{"formula": "ordered LaMg₂.₅Zn₁.₅", "sg": "C2", "xc": "MACE-MPA-0 (machine-learned potential)", "average volume per atom [A^3/atom]": 25}
{"formula": "Li₃NbO₄", "sg": "I4̄2m", "xc": "GGA-PBEsol", "frequency of the lowest Γ-point optical mode (negative values denote imaginary frequencies) [cm^-1]": 245.2, "mean electronic dielectric constant ε_∞": 3.234, "directionally averaged long-wavelength refractive index": 1.798, "refractive index difference n_e − n_o": -0.013}
{"formula": "scheelite-type LuVO4", "sg": "I41/a", "case": "+3% uniaxial strain along [110]", "experimental value": "unstrained LuVO4 (I41/amd): band gap = 3.79 eV (normal-incidence reflectance maximum)", "xc": "DSH", "computed bandgap [eV]": 5.1}
{"formula": "Co2Sb3", "sg": "R-3c", "case": "on the lattice of Mo2Sb3", "xc": "PBEsol+DMFT", "computed bandgap [eV]": 0.0}
{"formula": "Mg2In3MnS8", "sg": "R-3m", "case": "at 0.5 GPa", "xc": "PBEsol+DMFT", "computed bandgap [eV]": 0.0}
{"formula": "CoZn₂Ge", "sg": "P6₃/mmc", "xc": "r²SCAN", "near-Fermi-level density of states (DOS, window half-width ≈ 0.2 eV) [states/eV per atom]": 0.257}
{"formula": "MnSn₂", "sg": "I4/mcm", "experimental value": "volume = 19.94 Å³/atom (157 K, diffraction)", "xc": "GGA-PBEsol", "average volume per atom [A^3/atom]": 19}
{"formula": "Li₂PbSnS₂Se₂", "sg": "P2", "xc": "HSE06", "computed bandgap [eV]": 2.6}